crystal & space group & system & functional & remark & result & expt. \\
\hline
trigonal Ru3Ti2Al intermetallic & P-3m1 & - & r2SCAN & - & D_calc 8.399 g cm⁻³; average nearest-neighbor distance 2.583 Å; unit-cell edge length a 4.322 Å; unit-cell parameter c 5.205 Å; average distance between Al and its 8 nearest neighbours 2.640 Å; average distance between Ti and its 8 nearest neighbours 2.629 Å & - \\
monoclinic CrMoAu10 intermetallic & C2/m & - & r2SCAN & - & D_calc 16.90 g cm⁻³; average nearest-neighbor distance 2.863 Å; unit-cell edge length a 9.760 Å; b 8.743 Å; unit-cell parameter c 4.996 Å; lattice parameter β (conventional cell) 102.5 degrees & - \\
orthorhombic tantalum zirconium silicide TaZrSi & Fmmm & - & r2SCAN & - & D_calc 9.557 g cm⁻³; average nearest-neighbor distance 2.675 Å; unit-cell edge length a 5.181 Å; b 8.793 Å; unit-cell parameter c 9.161 Å; mean distance between the zirconium site and the 15 closest atoms 3.102 Å & - \\
monoclinic lithium iron oxide LiFeO2 & C2/m & - & HSE06 & - & D_calc 4.332 g cm⁻³; average nearest-neighbor distance 2.059 Å; average distance between Li and its 6 nearest neighbours 2.147 Å & LiFeO2 (cubic, Fm-3m): density 4.368 g/cm³ (single crystal) \\
hexagonal MoRu5 intermetallic & P-62m & - & r2SCAN & - & D_calc 12.04 g cm⁻³; average nearest-neighbor distance 2.657 Å; unit-cell edge length a 4.724 Å; unit-cell parameter c 4.291 Å; mean distance between the molybdenum site and the 12 closest atoms 2.703 Å & - \\
TiMo2 & Cmme & - & r2SCAN & - & D_calc 8.300 g cm⁻³; average nearest-neighbor distance 2.695 Å; unit-cell edge length a 3.149 Å; b 4.545 Å; unit-cell parameter c 13.41 Å; mean distance between the titanium site and the 14 closest atoms 2.971 Å & - \\
rhombohedral titanium fluoride TiF2 & R3m & - & HSE06+D3 & - & D_calc 4.134 g cm⁻³; average nearest-neighbor distance 2.067 Å; unit-cell edge length a 2.815 Å; unit-cell parameter c 15.07 Å; mean distance between the fluorine site and the 3 closest atoms 2.067 Å & TiF2 (phase not stated): density 3.79 g/cm³ (powder, 298 K) \\
Pt3O8 & R-3 & - & r2SCAN & - & D_calc 10.14 g cm⁻³; average nearest-neighbor distance 1.943 Å; unit-cell edge length a 7.040 Å; unit-cell parameter c 8.160 Å; mean distance between the platinum site and the 6 closest atoms 1.969 Å & - \\
cubic Be4Se3O & P-43m & +2% uniaxial strain along [110] & r2SCAN & - & D_calc 4.199 g cm⁻³; average nearest-neighbor distance 1.949 Å; shortest Se nearest-neighbour distance 2.213 Å; maximum first-shell bond length around selenium 2.237 Å; mean transverse strain ε_trans -0.401 % & - \\
monoclinic Cu2CdSiSSe3 & Cm & - & HSE06 & - & D_calc 5.096 g cm⁻³; average nearest-neighbor distance 2.298 Å; unit-cell edge length a 8.011 Å; b 8.051 Å; unit-cell parameter c 6.707 Å; lattice parameter β (conventional cell) 126.1 degrees & - \\
trigonal ZnHg5S2Te4 & P3m1 & - & r2SCAN & - & D_calc 7.327 g cm⁻³; average nearest-neighbor distance 2.674 Å; unit-cell edge length a 4.441 Å; unit-cell parameter c 21.80 Å; mean distance between the zinc site and the 4 closest atoms 2.677 Å & - \\
cubic chromium oxide CrO2 & Pa-3 & - & r2SCAN & - & D_calc 5.323 g cm⁻³; average nearest-neighbor distance 1.931 Å; unit-cell edge length a 4.715 Å; mean distance between the oxygen site and the 4 closest atoms 2.050 Å & CrO2 (rutile, P42/mnm): density 4.89 g/cm³ (X-ray density) \\
Y3Pt2NiGa3 & P-62m & - & r2SCAN & - & D_calc 8.996 g cm⁻³; average nearest-neighbor distance 2.723 Å; unit-cell edge length a 7.224 Å; unit-cell parameter c 3.777 Å; mean distance between the yttrium site and the 13 closest atoms 3.167 Å & - \\
rhombohedral Au8SF6 & R-3 & - & r2SCAN & - & D_calc 11.74 g cm⁻³; average nearest-neighbor distance 2.164 Å; unit-cell edge length a 9.261 Å; first-shell ⟨d⟩ at the Au site 2.275 Å & - \\
trigonal Ge3C & P-3m1 & - & PBEsol & - & D_calc 5.614 g cm⁻³; average nearest-neighbor distance 2.118 Å; unit-cell edge length a 3.585 Å; unit-cell parameter c 12.22 Å; first-shell ⟨d⟩ at the Ge site 2.238 Å & - \\
tetragonal Sr3Sc2Li2O5Se2 & I4/mmm & - & r2SCAN & - & D_calc 4.362 g cm⁻³; average nearest-neighbor distance 2.317 Å; unit-cell edge length a 4.118 Å; unit-cell parameter c 27.15 Å; mean distance between the lithium site and the 4 closest atoms 2.561 Å & - \\
orthorhombic potassium platinum arsenide K2PtAs2 & Cmcm & - & HSE06 & - & D_calc 4.886 g cm⁻³; average nearest-neighbor distance 2.802 Å; unit-cell edge length a 6.512 Å; b 14.24 Å; unit-cell parameter c 6.203 Å; mean distance between the arsenic site and the 3 closest atoms 2.475 Å & a = 6.465 Å (on the paper's own axes) \\
triclinic magnesium lead gallium oxide MgPb3Ga4O10 & P1 & - & PBEsol & - & D_calc 6.853 g cm⁻³; average nearest-neighbor distance 1.933 Å; unit-cell edge length a 5.393 Å; b 6.045 Å; unit-cell parameter c 8.971 Å; mean distance between the magnesium site and the 7 closest atoms 2.267 Å & - \\
PrAgO & P4/nmm & - & PBEsol & - & D_calc 7.728 g cm⁻³; average nearest-neighbor distance 2.498 Å; unit-cell edge length a 3.904 Å; unit-cell parameter c 7.466 Å; mean distance between the praseodymium site and the 4 closest atoms 2.277 Å & - \\
rhombohedral Ag2Ni3In intermetallic & R-3m & - & r2SCAN & - & D_calc 9.608 g cm⁻³; average nearest-neighbor distance 2.587 Å; unit-cell edge length a 4.865 Å; unit-cell parameter c 12.81 Å; mean distance between the silver site and the 16 closest atoms 2.962 Å & - \\
orthorhombic tantalum silicide TaSi & Cmcm & - & r2SCAN & - & D_calc 11.48 g cm⁻³; average nearest-neighbor distance 2.484 Å; unit-cell edge length a 3.466 Å; b 9.274 Å; unit-cell parameter c 3.764 Å; mean distance between the tantalum site and the 7 closest atoms 2.637 Å & - \\
orthorhombic Li2BaGeSe2S2 & Fmm2 & - & HSE06 & - & D_calc 3.838 g cm⁻³; average nearest-neighbor distance 2.470 Å; unit-cell edge length a 9.482 Å; b 9.802 Å; unit-cell parameter c 8.303 Å; mean distance between the barium site and the 8 closest atoms 3.313 Å & - \\
Mg3ZnSTe3 & R3m & - & r2SCAN & - & D_calc 3.895 g cm⁻³; average nearest-neighbor distance 2.545 Å; unit-cell edge length a 8.771 Å; unit-cell parameter c 10.62 Å; mean distance between the magnesium site and the 4 closest atoms 2.707 Å & - \\
SrLuCuS3 & Cmcm & - & r2SCAN & - & D_calc 5.543 g cm⁻³; average nearest-neighbor distance 2.493 Å; unit-cell edge length a 3.893 Å; b 12.98 Å; unit-cell parameter c 10.02 Å; mean distance between the lutetium site and the 6 closest atoms 2.693 Å & a = 3.911, b = 12.95, c = 10.021 Å (powder XRD, on the paper's own axes) \\
RbNa2P & Pmmn & - & HSE06 & - & D_calc 2.247 g cm⁻³; average nearest-neighbor distance 3.096 Å; unit-cell edge length a 4.956 Å; b 6.682 Å; unit-cell parameter c 7.249 Å; mean distance between the rubidium site and the 16 closest atoms 3.942 Å & - \\
tetragonal VFe3 intermetallic & I4/mmm & - & r2SCAN & doubtful & D_calc 7.441 g cm⁻³; average nearest-neighbor distance 2.443 Å; unit-cell edge length a 3.454 Å; unit-cell parameter c 8.172 Å; mean distance between the iron site and the 12 closest atoms 2.598 Å & - \\
hexagonal Lu2Ni2GeSi & P-6m2 & - & PBEsol & - & D_calc 9.654 g cm⁻³; average nearest-neighbor distance 2.539 Å; unit-cell edge length a 4.092 Å; unit-cell parameter c 6.739 Å; mean distance between the lutetium site and the 12 closest atoms 2.902 Å & - \\
ZnIn2Se4 & Fd-3m & - & r2SCAN & - & D_calc 5.819 g cm⁻³; average nearest-neighbor distance 2.570 Å; unit-cell edge length a 11.17 Å; mean distance between the zinc site and the 4 closest atoms 2.499 Å & ZnIn2Se4 (defect chalcopyrite, I-4): density 5.36 g/cm³ (298 K) \\
trigonal Pd2In3 intermetallic & P-3m1 & -1.2% uniaxial strain along [0001] & r2SCAN & - & D_calc 9.299 g cm⁻³; average nearest-neighbor distance 2.735 Å; maximum first-shell bond length around indium 3.284 Å; mean transverse strain ε_trans 0.442 % & - \\
tetragonal Ag2HgGeS4 & I-42m & - & r2SCAN & - & D_calc 5.533 g cm⁻³; average nearest-neighbor distance 2.357 Å; unit-cell edge length a 5.629 Å; unit-cell parameter c 11.69 Å; average distance between Ag and its 4 nearest neighbours 2.539 Å & Ag2HgGeS4 (orthorhombic): density 5.629 g/cm³ (X-ray density) \\
trigonal barium lutetium palladium phosphide BaLuPd2P2 & P-3m1 & - & r2SCAN & - & D_calc 7.737 g cm⁻³; average nearest-neighbor distance 2.670 Å; unit-cell edge length a 4.168 Å; unit-cell parameter c 8.375 Å; mean distance between the lutetium site and the 12 closest atoms 2.996 Å & - \\
tetragonal Cu2ZnSiO4 & I-4 & - & r2SCAN & - & D_calc 5.304 g cm⁻³; average nearest-neighbor distance 1.795 Å; unit-cell edge length a 4.553 Å; unit-cell parameter c 8.595 Å; mean distance between the copper site and the 4 closest atoms 2.102 Å & - \\